First-principles data

compound  space group  case  experiment  theory  remark  volume [Å³ per atom]
Ta2Nb2Mn  Fmmm  -  -  r2SCAN+rVV10  -  16.3
ordered InAs0.8Sb0.2  R3m, #160  -  -  PET-OMAD-S (machine-learned potential)  -  29.5
CdSn2I6  C2/m, #12  -1% uniaxial strain along [100]  -  rVV10  -  39.8
MgZnO2  P4/mmm  -  -  PBEsol+D3(BJ)  -  9.4
Ir4Mg3In5  P-43m, #215  -  -  r2SCAN+rVV10  -  20.5
SrAlF6  Fm-3m, #225  -  -  WC  -  18.6
ordered Cd0.75Zn0.25Se  I-42m, #121  -  -  HSE06  -  27.4
Hf4N  Pm-3m, #221  -0.75% uniaxial strain along [001]  -  HSE03  -  18.3
t-lanthanum orthoniobate  -  -  LaNbO4 (C2/c): volume 13.85 Å³/atom (diffraction)  PBEsol  -  13.8
AlBP2  P-4m2  -1.5% uniaxial strain along [110]  -  r2SCAN  -  15.7
calcium magnesium dioxide (CaMgO2)  Pmmn, #59  +2.4% biaxial strain in the (001) plane  -  PBEsol  -  11.9
gupeiite (triiron silicide)  -  -1.6% uniaxial strain along [001]  unstrained Fe3Si (Fm-3m): volume 11.24 Å³/atom (diffraction)  r2SCAN  -  11.1
CaBi2  Cmcm, #63  -  volume 30.82 Å³/atom (diffraction)  PBEsol  -  29.8
TiTaNb2W4  C2/m  -  -  r2SCAN  -  16.6
GaAl2As2Sb  Imm2, #44  +1.2% biaxial strain in the (010) plane  -  PET-OMAD-S (machine-learned potential)  -  25.1
ZrSe2Br2  C2/m  -3.6% biaxial strain in the (001) plane  -  MACE-MPA-0+D3(BJ) (machine-learned potential)  doubtful: it relaxed to a cell whose proportions differ from the given one's by over 8%  25.9
Hf2N  I41/amd  -  -  HSE12s  -  15.6
ordered GaP0.5As0.25Sb0.25  P-42m, #111  -  -  LDA  -  22.1
Cs2RbIrCl6  Fm-3m  -  -  HSE06  -  32.5
ordered GeS0.5Se1.5  Pmn2_1, #31  -  -  rVV10  -  22.7
tungsten diphosphide (WP2)  Immm, #71  -  WP2 (Cmc21): volume 14.64 Å³/atom (diffraction)  r2SCAN+rVV10  -  14.9
AgZrPO5  C2/c, #15  -  -  SevenNet-l3i5 (machine-learned potential)  -  13.8
ordered In0.5Ga0.5Sb0.75As0.25  P3m1, #156  -  -  PBEsol  -  30.0
Au2AgZn  P4/mmm, #123  at 12 GPa  -  PET-MAD-S 1.6 (machine-learned potential)  -  15.2
CrAlGa3  R-3m, #166  -  -  SevenNet-0 (machine-learned potential)  -  18.0
Cu3Au-type NbIr3  -  -  volume 14.75 Å³/atom (diffraction)  r2SCAN  -  14.8
Sr3GaO  Pm-3m, #221  -  -  MACE-MPA-0 (machine-learned potential)  -  27.1
ScAuAg  I4mm  -  -  LDA  -  17.4
gallium mononitride (GaN)  -  +2% biaxial strain in the (11-20) plane  unstrained GaN (P63mc): volume 11.52 Å³/atom (diffraction)  r2SCAN  -  11.7
Ca2Rh3Mg  R-3m  -  -  PET-OMat-S (machine-learned potential)  -  19.0
PdNi2Ge4  R-3m, #166  +1.5% biaxial strain in the (0001) plane  -  r2SCAN  -  15.5
Zn3S2Se  P31m  -  -  Stillinger-Weber (force field)  -  21.0